orthorhombic WTaAl4 [Imma]; PBE; mean density of states in a window of roughly ±0.4 eV centred on EF: 0.561 states/eV per atom
hexagonal WN [P63mc]; PBEsol; volumetric mass density: 14.18 g/cm³; ⟨dNN⟩: 1.991 Å; a: 2.886 Å; unit-cell parameter c: 6.424 Å; mean W-site bond distance (CN = 4): 2.047 Å [lab value: WN (phase not stated): density = 15.94 g/cm³]
SnF4 [I4/mmm], -0.8% biaxial strain in the (001) plane; LDA; average volume per atom: 12.0 Å3/atom [lab value: unstrained SnF4 (I4/mmm): volume = 13.01 Å³/atom (diffraction)]
Zr2Mo2C3Si [P63mc], -1% uniaxial strain along [0001]; r2SCAN; a: 3.215 Å; unit-cell parameter c: 22.92 Å; volumetric mass density: 7.097 g/cm³; ⟨dNN⟩: 2.261 Å; shortest bond length from Si to its first coordination sphere: 2.572 Å; longest Si bond length in the first coordination shell: 2.809 Å